| compound | space group | case | functional | calculated electronic band gap [eV] | observed |
|---|---|---|---|---|---|
| BiTeI | - | two-dimensional crystal, -0.75% biaxial strain in its plane | HSE06@PBE | 2.1 | - |
| ordered In0.4Ga0.6As | C2 | - | HSEsol | 0.8 | In0.4Ga0.6As (alloy, F-43m): band gap = 0.9 eV (polycrystal, direct, n-type, extrapolated to 0 K, optical absorption) |
| ordered GaP0.6As0.4 | R3m | - | r²SCAN+D3(BJ) | 1.5 | GaP0.6As0.4 (alloy, F-43m): band gap = 2.1 eV (300 K) |
| cubic CsO4Cl | - | - | PBE0@PBE | 8.0 | - |
| Pt3Cd3Ge2 | Pmm2 | - | PBEsol | 0.0 | - |
| Rb2TeF6 | Fm-3m | - | PBE0@PBE | 6.1 | - |
| Li4Cd2SnGeS8 | Pm | at 0.5 GPa | PBE+D3(BJ) | 2.2 | - |
| ordered ZnSe0.5Te0.5 | Pmc21 | - | PBE | 1.0 | ZnSe0.5Te0.5 (alloy, F-43m): band gap = 2.12 eV |
| Ag2TaNbO6 | R-3 | - | WC | 1.4 | - |
| HfO2 | P42/nmc | +1% biaxial strain in the (110) plane | WC | 4.5 | unstrained HfO2 (monoclinic, P21/c): band gap = 5.8 eV |
| Al2CO | P-6m2 | at 3 GPa | PBE0@PBE | 3.7 | - |
| NaLaTi2O6 | P4/mmm | - | PBEsol | 1.9 | - |
| GeBi2Te4 | R-3m | at 8 GPa | HSE06 | 0.5 | GeBi2Te4 (R-3m) at ambient pressure: band gap = 0.23 eV |
| Pb2FeNbO6 | P4/mmm | -0.8% uniaxial strain along [001] | PBEsol | 0.0 | unstrained PbFe0.5Nb0.5O3 (perovskite, Cm): band gap = 2.55 eV (powder, UV-Vis spectroscopy) |
| AgGaS2 | Amm2 | - | HSE06 | 0.0 | AgGaS2 (I-42d): band gap = 2.73 eV (direct) |
| Al3B5N8 | Pmm2 | - | r2SCAN | 3.2 | - |
| AuCl | I41/amd | - | PBE0@PBE | 2.7 | - |
| MoSSe | - | two-dimensional crystal | r2SCAN | 1.6 | - |
| TaNbO5 | Pmc21 | -1.5% biaxial strain in the (010) plane | RPBE | 2.8 | - |
| ScSbSeTe2 | - | sheet | HSE06 | 1.5 | - |
| CaTiO3 | P4mm | - | GW (G₀W₀@LDA) | 4.1 | CaTiO3 (orthorhombic, Pnma): band gap = 3.6 eV |
| AlNbAs2Br2 | - | two-dimensional crystal, +1.6% biaxial strain in its plane | HSE06@PBE | 1.2 | - |
| cubic BaZrO3 | Pm-3m | -0.8% uniaxial strain along [111] | GW (G₀W₀@PBE) | 4.6 | unstrained BaZrO3 (perovskite, Pm-3m): band gap = 5.0 eV (powder, optical spectroscopy) |
| NaCu3Ru2S6 | C2/m | - | rev-vdW-DF2 | 0.0 | - |
| LiBiO3 | R-3c | - | HSE06@PBE | 1.9 | LiBiO3 (Pccn): optical gap = 1.8 eV (diffuse reflectance) |
| WRuCuAl | Pmmm | - | WC | 0.0 | - |
| ordered Sc0.5Ga0.5N | P4/mmm | - | HSEsol | 0.3 | - |
| Li8GeO6 | P63cm | - | PBEsol | 3.6 | - |
| Ge2Sn2Se3S | I4/mmm | at 1 GPa | LDA | 0.0 | - |
| rhodochrosite (MnCO3) | R-3c | -1.5% biaxial strain in the (10-10) plane, other dimensions held | LDA+U | 3.3 | - |
| TlKPb2I6 | P4/mmm | on the lattice of CsKPb2I6 | optB88-vdW | 1.4 | - |
| PtAg4 | Im-3m | on the lattice of PtHg4 | revTPSS | 0.0 | - |